Compound, Space group, System, lab value, Theory, Remark, Result
cubic lanthanum orthoferrite, No. 221, -, "LaFeO3 (Pnma): ordered moment = 4.4 μB (for Fe, 110 K, neutron powder diffraction)", LDA, -, DOS near EF (about ±0.2 eV) 0.523 states/eV per atom; spin polarization around the Fermi energy -59.63 %; highest spin magnetic moment among all atomic sites 2.520 μB
GeCPb6, No. 35, -, -, rev-vdW-DF2, doubtful, DOS near EF (about ±0.2 eV) 0.347 states/eV per atom
Pt4Sr5, No. 12, -, -, MGGAC, -, DOS near EF (about ±0.2 eV) 0.359 states/eV per atom
Fe3Ge, No. 221, -2% strain applied along the [001] axis, "unstrained Fe3Ge (Pm-3m): ordered moment = 2.2 μB (for Fe, magnetization and Mossbauer spectroscopy)", PBEsol, -, DOS near EF (about ±0.2 eV) 0.776 states/eV per atom; average electron speed at the Fermi level 2.353 10⁵ m/s; spin polarization around the Fermi energy -65.24 %; highest spin magnetic moment among all atomic sites 2.179 μB; magneto-crystalline anisotropy energy per atom (positive values indicate an easy axis) -0.043 meV per atom; magnetocrystalline anisotropy energy per unit volume (positive values favor an easy axis) -0.600 MJ/m³
Co4PdCu, P-6, -, -, r2SCAN, -, DOS near EF (about ±0.2 eV) 0.728 states/eV per atom; spin polarization around the Fermi energy -62.58 %; highest spin magnetic moment among all atomic sites 1.951 μB
AlIn2Se4, No. 82, (001) in-plane biaxial strain of -0.75%, -, MGGAC, -, DOS near EF (about ±0.2 eV) 0.350 states/eV per atom
theta-Al2Cu, I4/mcm, +2.4% biaxial strain in the (100) plane, -, r²SCAN+D3(BJ), -, DOS near EF (about ±0.2 eV) 0.324 states/eV per atom; strain energy Es 9.813 meV per atom; mean biaxial stress (tension positive) 4.395 GPa
V6CuTeSe, P-6, -, -, HSE06, -, DOS near EF (about ±0.2 eV) 0.598 states/eV per atom
CoRuLaSi2, No. 119, -, -, AM05, -, DOS near EF (about ±0.2 eV) 0.534 states/eV per atom
Pt8Nb, No. 139, -, -, PBEsol, -, DOS near EF (about ±0.2 eV) 0.875 states/eV per atom
MoAs2, C2/m, +2% biaxial strain in the (010) plane, -, HSE06, -, DOS near EF (about ±0.2 eV) 0.182 states/eV per atom
GaIn4N4As, No. 119, -, -, vdW-DF-cx, -, DOS near EF (about ±0.2 eV) 0.132 states/eV per atom